Simulation summary

β-pyrochlore KOs2O6 by PBE+D3 -> volume per atom 14 Å3/atom [experiment: volume = 14.25 Å³/atom (diffraction)]
antifluorite K2Se by HSE06 hybrid DFT -> lattice constant a 7.704 Å [experiment: a = 7.676 Å (antifluorite)]
ferroelectric Sn2P2S6 by r2SCAN0 (remark: it relaxed far from the starting structure) -> computed band gap 3.8 eV
Ca4PrO(BO3)3 (Cm) by HSE06+D3 (remark: 4f levels left out) -> computed min. direct gap 6.21 eV
Be3Al2Si6O18 (P6/mcc) by RPBE -> ΔEf -2.7 eV/atom [experiment: formation enthalpy = -3.2188 eV/atom (beryl, 298 K)]
phenacite-type Li2MoO4 by rVV10 -> ΔEf -2.3 eV/atom [experiment: formation enthalpy = -363.36 kcal/mol (298 K)]
CuSe3Br (Pmna) by rev-vdW-DF2 -> bulk elastic modulus 23 GPa
olivine-type Cd2GeO4, geometry optimized with r2SCAN by HSE06 hybrid DFT -> computed band gap 2.8 eV [experiment: band gap = 3.15 eV (indirect)]
Heusler Rh2CuSn by r2SCAN+D3 -> lattice constant a 6.122 Å [experiment: a = 6.146 Å (diffraction)]
TlAgSe2 (P-31m) by SCAN -> volume per atom 28 Å3/atom [experiment: volume = 28.01 Å³/atom (diffraction)]
Sr2Bi2O5 (Pnma), geometry optimized with r2SCAN by r2SCAN with independent particles and HSE06's gap, where absorption reaches 1 per μm (remark: by direct transitions alone, 0.16 eV above the indirect gap) -> computed Eg^opt 3.36 eV
RbPb2Cl5 (P2_1/c) by DFT (PBE) -> volume per atom 30 Å3/atom
zinc-blende GaSb (F-43m), on the r2SCAN+rVV10 structure by HSE06, changed by as much as spin-orbit coupling changes the semilocal one -> computed band gap 0.7 eV [experiment: band gap = 0.72 eV (cubic, 300 K)]
alpha-Zn3P2 by DFT (PBEsol) -> volume per atom 18 Å3/atom [experiment: volume = 18.59 Å³/atom (diffraction)]
perovskite GdScO3, geometry optimized with r2SCAN by mBJ -> computed min. direct gap 4.02 eV
B2 ScAg (Pm-3m) by revPBE -> ΔEf -0.3 eV/atom [experiment: formation enthalpy = -52.5 kJ/mol, or -0.272 eV/atom]
CePt (Cmcm) by RPBE (remark: in its own antiferromagnetic order) -> net magnetization 0.0 μ_B/atom
Na2Ti3O7 (P21/m) by BEEF-vdW -> ΔEf -2.8 eV/atom [experiment: formation enthalpy = -3481.9 kJ/mol, or -3.0073 eV/atom (monoclinic, 298 K)]
Pd2Ga (Pnma) by BLYP -> lattice constant a 5.915 Å, b 4.093 Å, cell parameter along the c axis 8.003 Å [experiment: a = 5.493, b = 4.064, c = 7.814 Å (diffraction, on the paper's own axes)]
Mg2Pb (Fm-3m) by r2SCANh -> Debye temperature θD 280 K [experiment: Debye temperature = 275 K (from elastic constants, from measured elastic constants)]
CsPbI2Br (Pnma) by vdW-DF3-opt2 -> computed band gap 1.9 eV
L12 TaRh3 (Pm-3m) by AM05 -> ΔEf -0.6 eV/atom
Zn2In2S5 (R3m) by LAK -> volume per atom 23 Å3/atom [experiment: volume = 22.00 Å³/atom (diffraction)]
Tl4CdI6 (P4/mnc) by revTPSS -> volume per atom 37 Å3/atom [experiment: volume = 37.20 Å³/atom (293 K, diffraction)]